Ba3TiSe5 (I4/mcm) by MACE-MPA-0+D3(BJ) (machine-learned potential) -> mean atomic volume 30.0 Å³/atom
rock-salt SrO, uniaxial strain ε = +0.75% along [001] by rigid-ion Morse (force field) -> mean atomic volume 17.1 Å³/atom; vs measured: unstrained SrO (Fm-3m): volume = 14.99 Å³/atom (diffraction)